SrTe (space group P63/mmc), at 3 GPa
functional: HSE06
theoretical minimum direct band gap: 2.722 eV
lab value: SrTe (Fm-3m) at ambient pressure: smallest direct gap 3.6 eV (optical spectroscopy)

AlGa2PAs2 (space group I-4m2), +1% uniaxial strain along [100]
functional: r2SCAN
theoretical minimum direct band gap: 1.740 eV

RbScZnBr$_6$ (space group P312, no. 149)
functional: HSE06
theoretical minimum direct band gap: 4.287 eV

InAlTe2 (space group C2/m)
functional: HSE06
theoretical minimum direct band gap: 1.825 eV
hole conductivity effective mass (directional harmonic mean): 0.747 m0